First-principles data

DFT-PBEsol gives PtNi (R-3m) (+0.5% biaxial strain in the (11-20) plane) a mean atomic volume of 13.1 Å³/atom.
PET-OMAD-S+D3(BJ) (machine-learned potential) predicts that cubic BaSrCaMoO6 (F-43m, #216) has a mean atomic volume of 13.9 Å³/atom.
DFT-PBEsol gives rhombohedral CaPdAuZn (R3m, #160) a mean atomic volume of 19.9 Å³/atom.
DFT-r2SCAN gives orthorhombic Sn5Ge4Si (Imm2, #44) (P = 2 GPa) a mean atomic volume of 27.4 Å³/atom.
DFT-PBEsol gives AuBGeO4 (I-4) a mean atomic volume of 12.0 Å³/atom.
DFT-HSE06 gives Zr5Al (Cmmm) a mean atomic volume of 21.8 Å³/atom.
DFT-PBEsol gives rock salt ScS a mean atomic volume of 17.1 Å³/atom. As measured, it has a volume of 17.23 Å³/atom (diffraction).
OFR2 gives tetragonal AgRuAu2 (I-4m2, #119) a mean atomic volume of 16.2 Å³/atom.
DFT-r2SCAN gives tetragonal YRhAu2 (I4/mmm, #139) a mean atomic volume of 18.2 Å³/atom.
DFT-r2SCAN predicts that Zn4P2IBr (I-4) has a mean atomic volume of 24.6 Å³/atom.
DFT-PBEsol gives tetragonal SrTaPt (P4/nmm, #129) a mean atomic volume of 25.0 Å³/atom.
PET-OMAD-S (machine-learned potential) predicts that orthorhombic Cd2HgTe3 (Cmc2_1, #36) has a mean atomic volume of 34.4 Å³/atom.
PET-OMat-S (machine-learned potential) predicts that InAuAs2 (P2/m) has a mean atomic volume of 23.3 Å³/atom.
GFN1-xTB (tight binding) gives hexagonal GeSi3 (P-6m2, #187) ((0001) biaxial strain, ε = -2%) a mean atomic volume of 21.9 Å³/atom.
r2SCAN+rVV10 gives HfPd4Au (F-43m) a mean atomic volume of 16.2 Å³/atom.
rev-vdW-DF2 predicts that IrTeBr (P3m1) has a mean atomic volume of 25.4 Å³/atom.
DFT-PBEsol predicts that hexagonal Al3PAs2 (P6_3mc, #186) (uniaxially strained by -1% along [1-100]) has a mean atomic volume of 22.0 Å³/atom.
DFT-r2SCAN predicts that trigonal Ba2H3Br (P-3m1, #164) has a mean atomic volume of 21.9 Å³/atom. Experimentally, it has a volume of 21.56 Å³/atom (diffraction).
HSE12 gives tetragonal Mg2PbSiSb4 (I-4, #82) ((001) biaxial strain, ε = -1.6%) a mean atomic volume of 32.4 Å³/atom.
DFT-HSE06 gives rhombohedral Ag3TaSSe3 (R3m, #160) a mean atomic volume of 30.6 Å³/atom.
PET-MAD-S 1.6 (machine-learned potential) predicts that orthorhombic WPt2Cu (Pmmm, #47) has a mean atomic volume of 14.5 Å³/atom.
SevenNet-l3i5 (machine-learned potential) gives tetragonal Zr2As (I4/mmm, #139) (P = 4 GPa) a mean atomic volume of 19.3 Å³/atom.
DFT-r2SCAN predicts that orthorhombic BeZnTe2 (Pmn2_1, #31) has a mean atomic volume of 25.5 Å³/atom.
DFT-HSE06 predicts that rhombohedral BaTaN2 (R-3m, #166) has a mean atomic volume of 14.2 Å³/atom.
DFT-PBEsol gives InBSb2 (P-4m2) (+2% uniaxial strain along [100]) a mean atomic volume of 25.4 Å³/atom.
DFT-HSE06 gives alpha-Zn2V2O7 (uniaxially strained by -1.5% along [001]) a mean atomic volume of 13.4 Å³/atom. In experiments on unstrained Zn2V2O7 (C2/m), the volume is 12.71 Å³/atom (diffraction).
MACE-MPA-0 (machine-learned potential) gives tetragonal Ni3Zn (P4/mmm, #123) a mean atomic volume of 11.5 Å³/atom.
mBEEF predicts that orthorhombic CaTiO3 (Imma, #74) has a mean atomic volume of 11.3 Å³/atom. Experiment gives CaTiO3 (Pnma) a volume of 11.18 Å³/atom (diffraction).
DFT-r2SCAN gives ZrV2N3 (P4/mmm) a mean atomic volume of 10.3 Å³/atom.
r2SCAN+SOC predicts that monoclinic HfMoGe4 (C2/m, #12) has a mean atomic volume of 16.4 Å³/atom.
MS0 gives hexagonal CsAgS (P-6m2, #187) a mean atomic volume of 29.9 Å³/atom.
DFT-PBEsol gives orthorhombic TaTi2Ni6Al3 (Immm, #71) a mean atomic volume of 12.6 Å³/atom.